Calculated properties

We ran r²SCAN on substitutional Cl on the S site (ClS) in ordered ZnS0.25Se0.75 in No. 215 (1 out of 4) and found that its lattice constant a is 5.645 Å, its mean distance from the doped site to its 4 nearest neighbours is 2.613 Å and its change in volume per atom is 2.666 %.
When substitutional Hg on the Tl site (HgTl) (site 1 of 2) in TlRbBr3 in No. 148 (1 out of 6) is calculated with r²SCAN, the lattice constant a is 8.197 Å, the lattice constant c is 19.30 Å, the mean distance from the doped site to its 6 nearest neighbours is 2.807 Å and the change in volume per atom is -2.851 %.
We ran HSE06 on KTl2Br3 in Immm and found that its lattice constant a is 4.757 Å, its lattice constant b is 6.719 Å, its lattice constant c is 14.30 Å, its density is 4.997 g/cm³, its mean distance to the nearest neighbour is 3.344 Å and its shortest distance between two atoms is 3.329 Å.
When Ge substituting for Si in SrCu2SiS4 in I-42m (1 in 4) is calculated with r²SCAN, the lattice constant a is 6.222 Å, the lattice constant c is 8.228 Å, the mean distance from the doped site to its 4 nearest neighbours is 2.212 Å and the change in volume per atom is 0.867 %.
When substitutional N on the B site (NB) (site 4 of 4) in β-B3Si (1 out of 24) is calculated with r²SCAN, the lattice constant a is 8.242 Å, the lattice constant b is 12.76 Å, the lattice constant c is 6.129 Å, the mean distance from the doped site to its 6 nearest neighbours is 1.864 Å and the change in volume per atom is -1.071 %.
When Fe substituting for Hf in 1T-HfTe2 in P-3m1 (1 in 9) is calculated with r²SCAN+rVV10, the lattice constant a is 3.959 Å, the lattice constant c is 6.724 Å, the mean distance from the doped site to its 6 nearest neighbours is 2.810 Å and the change in volume per atom is -1.306 %.
When substitutional S on the P site (SP) in Y4AsPSe2 in No. 10 (1 out of 4) is calculated with r²SCAN, the lattice constant a is 7.018 Å, the lattice constant b is 4.052 Å, the lattice constant c is 7.096 Å, the mean distance from the doped site to its 6 nearest neighbours is 2.817 Å and the change in volume per atom is -0.427 %.
We ran HSE06 on Ag2SrS2 in No. 164 and found that its lattice constant a is 4.299 Å, its lattice constant c is 7.011 Å, its density is 5.439 g/cm³, its mean distance to the nearest neighbour is 2.725 Å and its shortest distance between two atoms is 2.657 Å.
We ran r²SCAN on ZrMg in No. 129 and found that its lattice constant a is 3.101 Å, its lattice constant c is 9.525 Å, its density is 4.188 g/cm³, its mean distance to the nearest neighbour is 3.101 Å and its shortest distance between two atoms is 3.101 Å.
We ran r²SCAN on Pb substituting for In in Cd2In3AlO8 in R-3m (1 in 6) and found that its lattice constant a is 6.481 Å, its lattice constant c is 15.36 Å, its mean distance from the doped site to its 6 nearest neighbours is 2.272 Å and its change in volume per atom is 2.087 %.
We ran r²SCAN on Cu2AgNi in No. 123 and found that its lattice constant a is 2.756 Å and its lattice constant c is 6.644 Å.
We ran PBEsol on Cu2NiCo5 in No. 25 and found that its lattice constant a is 2.474 Å, its lattice constant b is 8.078 Å and its lattice constant c is 4.250 Å.
We ran r²SCAN on substitutional Zr on the Sc site (ZrSc) in Rh5FeSc2B2 in No. 127 (1 out of 8) and found that its lattice constant a is 9.247 Å, its lattice constant c is 3.073 Å, its mean distance from the doped site to its 15 nearest neighbours is 2.863 Å and its change in volume per atom is 0.373 %.
When substitutional vanadium on the Cr site in Cr2Ag2O7 in No. 12 (1 out of 6) is calculated with r²SCAN, the lattice constant a is 7.378 Å, the lattice constant b is 9.016 Å, the lattice constant c is 4.891 Å, the mean distance from the doped site to its 4 nearest neighbours is 1.719 Å and the change in volume per atom is -0.333 %.
When CuIr2Zr3 in No. 65 is calculated with r²SCAN, the lattice constant a is 4.562 Å, the lattice constant b is 13.78 Å, the lattice constant c is 3.369 Å, the density is 11.32 g/cm³, the mean distance to the nearest neighbour is 2.831 Å and the mean distance from Zr to its 8 nearest neighbours is 2.842 Å.
When Mo substituting for Nb in NbVO5 in Pmn21 (12.5% Mo) is calculated with HSE06, the lattice constant a is 3.699 Å, the lattice constant b is 4.079 Å, the lattice constant c is 12.19 Å, the mean distance from the doped site to its 6 nearest neighbours is 1.938 Å and the change in volume per atom is 0.140 %.
When Ca substituting for Na in Fr2NaAlCl6 in Fm-3m (1 in 4) is calculated with r²SCAN, the lattice constant a is 10.45 Å, the mean distance from the doped site to its 6 nearest neighbours is 2.754 Å and the change in volume per atom is 1.510 %.
We ran r²SCAN on CuRaB2O5 in No. 5 and found that its lattice constant a is 6.536 Å, its lattice constant b is 9.220 Å, its lattice constant c is 4.187 Å and its β of the conventional cell is 96.14 °.
We ran r²SCAN on Cs substituting for Ba (9-fold site) in Ba3MnSb2O6 in P-3 (1 in 9) and found that its lattice constant a is 5.905 Å, its lattice constant c is 7.054 Å, its mean distance from the doped site to its 9 nearest neighbours is 3.069 Å and its change in volume per atom is 1.927 %.
When Ga5Mn2Hf in No. 12 is calculated with r²SCAN, the lattice constant a is 5.563 Å, the lattice constant b is 5.561 Å and the lattice constant c is 8.346 Å.
We ran r²SCAN on substitutional Ir on the Mo site (IrMo) in rocksaline MoMgN2 (1 out of 8) and found that its lattice constant a is 2.934 Å, its lattice constant c is 10.53 Å, its mean distance from the doped site to its 6 nearest neighbours is 2.202 Å and its change in volume per atom is 1.265 %.
We ran PBEsol on BiCd4Pd4 in No. 12 and found that its lattice constant a is 9.985 Å, its lattice constant b is 9.248 Å, its lattice constant c is 3.757 Å, its density is 11.21 g/cm³, its mean distance to the nearest neighbour is 2.829 Å and its mean distance from Cd to its 12 nearest neighbours is 2.954 Å.
We ran r²SCAN on HfNi4Al3 in P4/mmm and found that its lattice constant a is 4.162 Å and its lattice constant c is 5.940 Å.
We ran r²SCAN on substitutional N on the O site (NO) in Zn2CdMgO4 in No. 82 (1 out of 16) and found that its lattice constant a is 4.690 Å, its lattice constant c is 9.338 Å, its mean distance from the doped site to its 4 nearest neighbours is 2.050 Å and its change in volume per atom is 0.374 %.
We ran HSE06 on substitutional Cu on the Sn site (CuSn) in Sn2La2O7 in No. 227 (1 out of 8) and found that its lattice constant a is 10.66 Å, its mean distance from the doped site to its 6 nearest neighbours is 2.001 Å and its change in volume per atom is -1.206 %.
We ran r²SCAN on substitutional Ag on the Zn site (AgZn) in Al2ZnO4 spinel (1 out of 8) and found that its lattice constant a is 8.117 Å, its mean distance from the doped site to its 4 nearest neighbours is 2.093 Å and its change in volume per atom is 1.427 %.
When substitutional Sc on the In site (ScIn) in InPd5Se in No. 123 (1 out of 4) is calculated with r²SCAN, the lattice constant a is 4.048 Å, the lattice constant c is 7.056 Å, the mean distance from the doped site to its 12 nearest neighbours is 2.816 Å and the change in volume per atom is -0.133 %.
We ran r²SCAN+D3(BJ) on substitutional In on the Ti site (InTi) in TiHfSe3Te in No. 11 (1 out of 4) and found that its lattice constant a is 6.527 Å, its lattice constant b is 3.753 Å, its lattice constant c is 12.41 Å, its mean distance from the doped site to its 6 nearest neighbours is 2.726 Å and its change in volume per atom is 1.609 %.
We ran PBEsol on Co4W in No. 87 and found that its lattice constant a is 5.627 Å, its lattice constant c is 3.511 Å, its density is 12.53 g/cm³, its mean distance to the nearest neighbour is 2.446 Å and its mean distance from W to its 12 nearest neighbours is 2.520 Å.
Experimentally, AlNbO4 (C2/m) has a = 12.156, b = 3.735, c = 6.489 Å (X-ray powder diffraction, on the paper's own axes). When monoclinic AlNbO4 in C2/m is calculated with r²SCAN, the lattice constant a is 12.13 Å, the lattice constant b is 3.767 Å, the lattice constant c is 6.482 Å and the β of the conventional cell is 107.8 °.
When Ta substituting for Sc (next to 4 Ag, 3 Ga and 1 Zn) in Sc4Ag2ZnGa in R-3m (1 in 16) is calculated with r²SCAN, the lattice constant a is 4.751 Å, the lattice constant c is 23.50 Å, the mean distance from the doped site to its 8 nearest neighbours is 2.904 Å and the change in volume per atom is -1.172 %.
We ran r²SCAN on V2PtSi2 in P4/mbm and found that its lattice constant a is 6.195 Å, its lattice constant c is 3.484 Å, its density is 8.773 g/cm³, its mean distance to the nearest neighbour is 2.398 Å and its shortest distance between two atoms is 2.301 Å.